First-principles data

crystal & symmetry & case & experiment & method & remark & computed band gap [eV] \\
\hline
Mg$_4$BeTe$_5$ & I-4 & - & - & DD-PBE0 & - & 3.51 \\
Al$_3$GaP$_2$Sb$_2$ & Cm & (001) in-plane biaxial strain of +3%, no out-of-plane cell relaxation & - & GGA-PBEsol & doubtful: the gap is so narrow that the bands may be crossed or inverted & 0.09 \\
AgScSe2 & P42/m & - & - & OFR2 & - & 2.04 \\
IrRb$_2$CsO$_4$ & I-4m2 & - & - & PBE0 & - & 2.32 \\
lead metastannate & R-3 & - & PbSnO3 (Fd-3m): band gap = 2.8 eV (powder, UV-vis diffuse reflectance) & HSE12s & - & 4.29 \\
SnTi$_5$ & Cmmm & - & - & HSE & - & 0.00 \\
Zn$_3$Cd$_2$MgTe$_6$ & P3m1 & - & - & HSE & - & 1.82 \\
AlZn$_7$ & Fm-3m & - & - & LDA & - & 0.00 \\
C$_8$H$_6$S$_2$ & P2$_1$/c & - & - & DD-r²SCANH & - & 4.75 \\
Zn$_3$STe$_2$ & P3m1 & - & - & HSEsol & - & 1.10 \\
C18H8N4Se2 & C2/m & at 1 GPa & - & HISS & - & 0.00 \\
PbZrSe3 & Pm-3m & - & - & HSE & - & 0.61 \\